Calculations on IrCu2Al4 (space group Cmmm) (at 4.5 gigapascals) with GGA-PBEsol yield a density of states within about 0.2 eV of the Fermi level of 0.239 states/eV per atom.
Calculations on B2Al3N4P (space group I-4m2) with GGA-PBEsol yield an electron effective mass of 0.39 electron masses.
With MACE-MPA-0 (machine-learned potential), we obtain for ordered InAs0.25Sb0.75 (space group Pc) a formation energy of -0.1 eV per atom.
Calculations on LiH4PCO3 (space group P21/c) (-2.4% [010] uniaxial strain) with r2SCAN+D3(BJ) yield a lattice constant a of 9.226 Å, a lattice constant b of 4.452 Å, a lattice constant c of 9.359 Å, a density of 1.774 g/cm³, a mean distance to the nearest neighbour of 1.280 Å and a shortest distance from H to its first shell of neighbours of 1.004 Å. Experimentally, LiH4PCO3 (P21/c) has a = 9.267, b = 4.604, c = 9.384 Å (single crystal, 85 K, single-crystal X-ray diffraction, on the paper's own axes).
Calculations on B4NAsSb2 (space group P3m1) with GGA-PBEsol yield a theoretical band gap of 0.0 eV.
With PET-OMAD-S (machine-learned potential), we obtain for AlYAu2 (space group Fm-3m) a formation energy of -0.7 eV per atom.
Calculations on KSnS2 (space group R-3m) with RPA@r2SCAN yield a formation energy of -0.9 eV per atom.
With HSE, we obtain for MnFe2Al4 (space group R-3m) a theoretical band gap of 0.0 eV.